non-SCC DFTB (tight binding) predicts that beta-Si₃N₄ has an atomic volume of 10 A^3/atom. When Si3N4 (P63/m) is measured, the volume is 10.42 Å³/atom (diffraction).
DFT-PBEsol gives Se in Pbam a DOS within ~0.4 eV of E_F of 0.497 states/eV per atom.